mBJ run on orthorhombic Zn5SSe3Te (Imm2, no. 44) finished: mean electron effective mass = 0.21 m_e
r2SCAN meta-GGA run on A15 Cr3Ir, ε_[110] = +1.6%, uniaxial finished: volume = 12.3 Å³/atom; vs experiment: unstrained Cr3Ir (Pm-3n): volume 12.71 Å³/atom (diffraction)
LAK run on HfZrN2 (P-6m2), +1% uniaxial strain along [1-100] (remark: doubtful) finished: mean Fermi velocity = 4.617 10⁵ m/s
DFT (PBE) run on trigonal SrAl2TiO6 (P-3m1, no. 164) finished: density = 4.079 g/cm³, mean distance to the nearest neighbour = 1.917 Å, lattice constant a = 3.421 Å, lattice constant c = 11.47 Å, mean distance from the Ti site to its 8 nearest neighbours = 2.122 Å
DFT (PBEsol) run on InScO3 (R32), +0.75% shear strain between [1-100] and [0001] finished: mean distance to the nearest neighbour = 2.095 Å, shortest distance from In to its first shell of neighbours = 2.120 Å, longest distance from In to its first shell of neighbours = 2.278 Å
RPBE run on orthorhombic InGaSTe (Pmn21, no. 31), ε_[100] = -1.5%, uniaxial (remark: doubtful) finished: mean electron effective mass = 0.25 m_e
DFT (PBEsol) run on monoclinic Pb4Hg4S7Se (Cm, no. 8) finished: formation energy = -0.24 eV/atom
PET-OMAD-S+D3(BJ) (machine-learned potential) run on rhombohedral ordered InTe0.5Se0.5 (R3m, no. 160) finished: volume = 29.9 Å³/atom
DFT (PBEsol) run on tetragonal PbSn4Se5 (I4/mmm, no. 139), in the PbSn4S5 lattice finished: mean distance to the nearest neighbour = 2.866 Å, mean distance from the Se site to its 6 nearest neighbours = 2.889 Å
r2SCAN meta-GGA run on monoclinic In6N5As (Cm, no. 8) finished: mean distance from the As site to its 4 nearest neighbours = 2.516 Å
DFT-LDA run on Ga2TeSe (Cm) finished: calculated band gap = 0.00 eV; vs experiment: GaTe0.5Se0.5 (alloy, monoclinic, C2/m): band gap 1.8 eV (nanostructure, photoluminescence)
r2SCAN meta-GGA run on monoclinic In2GaAlO6 (Cm, no. 8), -3.6% biaxial strain parallel to (100) finished: longest distance from Al to its first shell of neighbours = 1.818 Å, strain normal to the (100) plane = 4.085 %